With DFT (PBEsol), we obtain for D022 TiAl3 (space group I4/mmm) a lattice constant a of 3.821 Å, a lattice constant c of 8.552 Å, a density of 3.427 g/cm³, a mean distance to the nearest neighbour of 2.702 Å, a shortest distance from Al to its first shell of neighbours of 2.702 Å and a longest distance from Al to its first shell of neighbours of 2.867 Å. As measured, TiAl3 (I4/mmm) has a = 3.848 Å (tetragonal) and a density of 3.36 g/cm³.
With DFT (PBE), we obtain for η2-AlCu (+2.4% biaxial strain in the (100) plane) a lattice constant a of 12.10 Å, a lattice constant b of 4.200 Å, a lattice constant c of 7.093 Å, a density of 5.147 g/cm³, a mean distance to the nearest neighbour of 2.491 Å and a shortest distance from Al to its first shell of neighbours of 2.395 Å. Experimentally, unstrained AlCu (η, C2/m) has a density of 5.31 g/cm³.
Calculations on MgSiV2O8 (space group Amm2) with DFT (PBE) yield a lattice constant a of 5.999 Å, a lattice constant b of 5.539 Å, a lattice constant c of 8.271 Å, a density of 3.411 g/cm³ and a mean distance to the nearest neighbour of 1.724 Å.
With PBE+D3(BJ), we obtain for Sb₂S₃ (space group R-3m) a lattice constant a of 3.879 Å, a lattice constant c of 27.17 Å, a density of 4.779 g/cm³, a mean distance to the nearest neighbour of 2.705 Å, a shortest distance from Sb to its first shell of neighbours of 2.664 Å and a longest distance from Sb to its first shell of neighbours of 2.869 Å. Experiment gives Sb2S3 (orthorhombic, Pnma) a density of 4.6 g/cm³.
Calculations on ZnSnO₃ (space group C2/m) (at 6 GPa) with DFT (PBE) yield a lattice constant a of 12.84 Å, a lattice constant b of 3.244 Å, a lattice constant c of 6.031 Å, a density of 6.317 g/cm³, a mean distance to the nearest neighbour of 1.962 Å and a shortest distance from Sn to its first shell of neighbours of 1.986 Å.
Calculations on WGa₂B₂ (space group Imm2) (-0.8% biaxial strain in the (100) plane) with DFT (PBE) yield a lattice constant a of 3.256 Å, a lattice constant b of 7.054 Å, a lattice constant c of 5.538 Å, a density of 9.007 g/cm³, a mean distance to the nearest neighbour of 2.045 Å and a shortest distance from B to its first shell of neighbours of 1.705 Å.
Calculations on monoclinic WO₃ (space group P2₁/c) (+1.6% uniaxial strain along [001]) with DFT (PBE) (remark: doubtful: the cells may differ in a second way, such as a distortion that only some of them made, so their differences needn't come from the stated change) yield a lattice constant a of 7.628 Å, a lattice constant b of 7.574 Å, a density of 6.667 g/cm³, a mean distance to the nearest neighbour of 1.810 Å, a shortest distance from O to its first shell of neighbours of 1.772 Å and a longest distance from O to its first shell of neighbours of 1.978 Å. Experimentally, WO3 (monoclinic, P21/c) has a = 7.297, b = 7.528, c = 7.68 Å (powder, P21/n setting, XRD Rietveld refinement, on the paper's own axes). Experimentally, unstrained WO3 (monoclinic, P21/c) has a density of 7.2 g/cm³.
Calculations on NaVO₂ (space group C2/m) (+0.5% biaxial strain in the (001) plane) with DFT (PBEsol) yield a lattice constant a of 5.100 Å, a lattice constant b of 2.920 Å, a lattice constant c of 5.686 Å, a density of 4.362 g/cm³, a mean distance to the nearest neighbour of 2.091 Å and a shortest distance from O to its first shell of neighbours of 2.013 Å. Measurements on NaVO2 (C2/m) find a = 5.222, b = 2.975, c = 5.649 Å (powder, 20 K, diffraction, on the paper's own axes).